First-principles data

| compound | symmetry | case | experiment | functional | remark | result |
|---|---|---|---|---|---|---|
| tetragonal scheelite VBiO$_4$ | No. 88 | +2% uniaxial strain along [001] | unstrained VBiO4 (C2/c): static permittivity = 68 (polycrystal, microwave measurement at 5 GHz) | r²SCAN+D3(BJ) | - | ε(0) 73.4 |
| ZrOsSn | P-62m | - | - | DFT-PBEsol | - | cell volume per atom 18.9 A^3/atom |
| PdSrF$_6$ | No. 225 | +3% biaxial strain in the (001) plane | - | PET-MAD-S 1.6 (machine-learned potential) | - | wavenumber of the lowest-lying optical phonon at the Brillouin zone centre (negative if imaginary) -68.10 1/cm |
| BaIn2Sb | P4mm | - | - | AM05 | - | near-Fermi-level density of states (DOS, window half-width ≈ 0.2 eV) 0.295 states/eV per atom; mean Fermi velocity ⟨v$_F$⟩ 5.629 10⁵ m/s; ħω_p (directional average) 2.877 eV; ħω_p,ab 3.450 eV; Drude plasma frequency for light polarized along c 1.013 eV; orientation-averaged ρλ product 40.66 10⁻¹⁶ Ω m² |
| TaNbNi2Ga2 | P-4m2 | - | - | DFT-r2SCAN | - | computed electronic band gap 0.34 eV |
| SnAu$_2$Ba$_2$ | No. 71 | +3% biaxial strain in the (100) plane | - | DFT-r2SCAN | - | unit-cell edge length a 4.708 Å; unit-cell parameter b 6.769 Å; cell length c 9.889 Å; ρ$_{calc}$ 8.295 g/cc; average nearest-neighbor distance 3.168 Å; shortest Ba–neighbor distance in the first coordination shell 3.433 Å |
| NiZr$_4$Ge | No. 97 | - | - | DFT-HSE06 | doubtful: it includes the strain energy of another functional's geometry | heat of formation -0.51 eV/atom |
| Hg$_2$Cd$_3$Se$_3$Te$_2$ | No. 8 | - | - | DFT-PBEsol | without LO-TO splitting | maximum zone-center phonon frequency (no LO-TO splitting) 185 1/cm |
| CuZr$_2$As$_3$ | No. 115 | - | - | DFT-PBEsol | - | cell volume per atom 17.9 A^3/atom |
| Ir3Zn | Pmmm | - | - | HISS | - | wavenumber of the lowest-lying optical phonon at the Brillouin zone centre (negative if imaginary) 125.2 1/cm |
| NbTaSc$_6$O$_2$ | No. 225 | - | - | WC | - | near-Fermi-level density of states (DOS, window half-width ≈ 0.4 eV) 1.117 states/eV per atom |
| Sn$_2$Zn$_2$Cu$_4$Se$_7$S | No. 1 | at 3 GPa | - | HSEsol | - | computed electronic band gap 0.77 eV |
| B$_2$NP | No. 160 | +0.75% biaxial strain in the (0001) plane | - | DFT-r2SCAN | - | cell volume per atom 8.9 A^3/atom |
| LiAlTe2O8 | C2/m | - | - | SevenNet-0+D3(BJ) (machine-learned potential) | without LO-TO splitting | maximum zone-center phonon frequency (no LO-TO splitting) 815 1/cm |
| Ga$_2$CaSiP$_3$N | No. 8 | - | - | OFR2 | - | cell volume per atom 18.2 A^3/atom |
| ordered VGe$_{0.25}$Sn$_{0.75}$ | No. 38 | - | - | DFT-HSE06 | - | computed electronic band gap 0.00 eV |
| K$_2$SeI$_4$ | No. 139 | +2.25% shear strain between [001] and [110] | - | DFT-PBEsol | - | ε(0) 8.7 |
| ZnCuPd$_2$ | No. 65 | - | - | DFT-r2SCAN | - | cell volume per atom 13.5 A^3/atom |
| TlYTe2 | R3m | - | - | DFT-PBEsol | - | elastic tensor component C$_{33}$ 65.44 GPa; elastic tensor component C$_{44}$ 21.73 GPa; Poisson's ratio (Voigt–Reuss–Hill average) 0.277; longitudinal wave velocity of the polycrystalline aggregate 2.950 km s⁻¹; transverse sound velocity v$_t$ of the polycrystalline aggregate 1.639 km s⁻¹; Debye temperature derived from elastic moduli 169.0 K |
| GaAl$_3$Ca$_4$O$_{10}$ | No. 12 | - | - | SevenNet-l3i5 (machine-learned potential) | - | cell volume per atom 12.1 A^3/atom |
| GaAlSb$_2$O$_8$ | No. 3 | +0.5% biaxial strain in the (001) plane | - | r²SCAN-L | - | computed minimum direct energy gap 2.164 eV |
| Rb2VF4 | I4/mmm | +0.5% biaxial strain in the (001) plane | - | WC | - | maximum spin magnetic moment on a single atom 2.679 Bohr magnetons |
| TiGeO4 | I-4m2 | - | - | MS-PBEl | - | computed minimum direct energy gap 3.003 eV |
| Rb$_4$HClBr$_2$ | No. 10 | -3% uniaxial strain along [001], other dimensions held | - | HSE06+BSE | - | exciton binding energy (lowest direct state) 1.407 eV; E$_{opt}$ (first bright exciton) 3.393 eV; n at 589 nm including e–h interaction 1.844 |